tetragonal In2 Ta1 Ti3 in P4/mmm by rVV10 (remark: doubtful: it includes the strain energy of another functional's geometry) => E_f -0.09 eV atom⁻¹
Cs4PdPtTe4 in C2/m by DFT-r2SCAN => average distance from Pd to its 4 nearest neighbors 2.675 Å, average distance from Pt to its 4 nearest neighbors 2.667 Å
tetragonal Cu4 Pd5 (101) surface in I4/mmm, 13.4 Å thick layer by DFT-PBEsol => vacuum work function 4.97 eV
CdHg4S2Se3 in Imm2, (100) surface, 6.4 Å film by DFT-r2SCAN => surface energy 0.28 J/m²
Pd2 S1 Se1 Te2, point defect B(Se) in a sheet, 1 out of 4 by HISS (remark: doubtful) => vacuum work function 6.60 eV
tetragonal Ag2 Hf1 Ti1 (110) surface in P4mm, 4.7 Å thick layer by rev-vdW-DF2 => DOS near EF (about ±0.2 eV) 1.334 states/eV per atom
trigonal cesium chlorostannate (10-10) surface in P-3m1, 12.5 Å thick layer by DFT-HSE06 => ionization energy 7.24 eV
orthorhombic Bi1 Sb1 Te3 in Pmn2₁, 2D form, 2 ML by HISS => effective mass of electrons 0.15 m0
cubic Co1 Hf1 Ru1 Sc1 in F-43m, point defect Ir(Co), 1 out of 8 by DFT-PBEsol => DOS near EF (about ±0.4 eV) 0.457 states/eV per atom, spin polarization near EF 7.02 %, largest local magnetic moment (spin contribution) 0.203 μ_B
tetragonal Ba1 Nb4 O6 in P4/mmm, point defect Ca(Ba), 1 out of 4 by r2SCAN+SOC => DOS near EF (about ±0.4 eV) 0.232 states/eV per atom
Ga1 Hf1 Sc2, film, in (110) orientation,, approximately 9 Å thick, indexed in the ordered unit cell, with In on the outermost Ga sites by DFT-HSE06 => calculated band gap 0.00 eV
orthorhombic Ba1 Ni1 Pb6 Pt1 Sr1 in Amm2 by DFT-r2SCAN => average distance from Ni to its 5 nearest neighbors 2.640 Å
monoclinic Cd1 Cs1 In1 P2 (100) surface in C2/m, 13.7 Å thick layer by DFT-PBEsol => surface energy 0.28 J/m²
rhombohedral La2 Pd1 Pt1 (11-20) surface in R-3m, 4.2 Å thick layer by r2SCAN+SOC => vacuum work function 3.20 eV
monoclinic lithium indium double tungstate in C2/c, point defect N(O) (site 4 of 4), 1 out of 32 by DD-r2SCANH => calculated largest energy gap near the Fermi level 3.636 eV, calculated energy of the lowest unoccupied state relative to the highest occupied state 3.636 eV, net spin magnetic moment per cell 1 μ_B, largest local magnetic moment (spin contribution) 0.693 μ_B
trigonal Br6 Ge1 Sc1 Tl1 in P312, point defect In(Tl), 1 out of 6 by DFT-r2SCAN => cell length a 7.083 Å, lattice constant c 7.147 Å, mean distance between the dopant and its 6 nearest neighbours 3.288 Å, volumetric strain based on volume per atom -0.246 %
hexagonal Co1 In1 (10-11) surface in P6/mmm, 10.4 Å thick layer by HISS (remark: doubtful: it includes the strain energy of another functional's geometry) => surface energy 1.11 J/m²
hexagonal Au1 O2 Rh1 (10-10) surface in P6₃/mmc, 5.3 Å thick layer by DFT-r2SCAN => surface energy 1.19 J/m²
tetragonal Na4 O5 Tc1 in I4 by DFT-PBEsol (remark: doubtful: the cells may be in different spin or electronic states, so their differences needn't come from the stated change) => DOS near EF (about ±0.4 eV) 0.483 states/eV per atom
eulytite (bismuth orthosilicate), point defect Ti(Bi), 1 out of 8 by r2SCAN50 => calculated largest energy gap near the Fermi level 7.840 eV, calculated energy of the lowest unoccupied state relative to the highest occupied state 7.840 eV, net spin magnetic moment per cell 1 μ_B, largest local magnetic moment (spin contribution) 0.765 μ_B [experiment: undoped Bi4Si3O12 (I-43d): optical gap 4.35 eV (single crystal, transmission cut-off wavelength)]
monoclinic Br1 Po1 Rh1 in C2/m, 2D form, 1 layer thick by HSE12 => ionization energy 6.09 eV
Pd1 Zn5, film, in (010) orientation,, ca. 12 Å thick, outermost zinc exchanged for magnesium by DFT-r2SCAN (remark: doubtful) => DOS near EF (about ±0.2 eV) 0.276 states/eV per atom
tetragonal Sn1 Ta8 in I4/mmm by PET-MAD-S 1.6 (machine-learned potential) => E_f -0.02 eV atom⁻¹
tetragonal Hf2 In1 Rh2 (100) surface in P4/mbm, 3.8 Å thick layer by DFT-r2SCAN => surface energy 1.87 J/m²